[HSE06] TiMo8 (space group C2/m), (010) surface, 8.8 Å film: theoretical E_gap = 0.00 eV
[r2SCAN] GaAl5P6 (space group P31m), Si substituting for P (site 2 of 3), 1 in 18: theoretical maximum gap around the Fermi energy = 1.717 eV, theoretical energy separation between the highest filled and lowest empty states = 0.000 eV
[PBEsol] As2Co2Nd(101) (space group No. 139), 7.4 Å slab: specific surface energy = 1.45 J m⁻²
[HSE06] F6SnSr(001) (space group No. 225), 4.4 Å slab: E_vac − E_VBM = 10.29 eV
[PBEsol] PtS2SnTe2 (space group No. 44): volume = 25.5 Å^3/atom
[HSE12s] MnPdGa2 (space group P4/mmm): theoretical E_gap = 0.00 eV
[HSE06] NaAg2AsO4 (space group I-42m), (100) surface, 4.9 Å film: mean nearest-neighbor separation = 1.882 angstrom, geometric slab thickness excluding atomic radii = 3.574 angstrom, smallest interatomic separation = 1.665 angstrom
[PET-MAD-S 1.6 (machine-learned potential)] Al2BaZn (space group No. 166) (remark: without LO-TO splitting): highest optical phonon frequency at Γ = 258 cm⁻¹
[r2SCAN] Hf2O8TiZr (space group No. 111): length of lattice vector a = 5.055 angstrom, unit-cell parameter c = 5.064 angstrom
[TM] Cu2GdSi2 (space group No. 139): mean density of states in a window of roughly ±0.2 eV centred on E_F = 0.250 states/eV per atom, spin polarisation near the Fermi level = -3.60 %, maximum local spin moment = 6.786 Bohr magnetons; vs measured: ordered moment 7.2 μB (for Gd, give or take 0.4, at 2 K)
[HSE06] CaCu3SiGe3O12 (space group R-3): theoretical E_gap = 4.19 eV
[HSE06] stannite CuZn2InS4 (space group I-42m), (100) surface, 13.6 Å film (remark: doubtful: it includes the strain energy of another functional's geometry): specific surface energy = 0.97 J m⁻²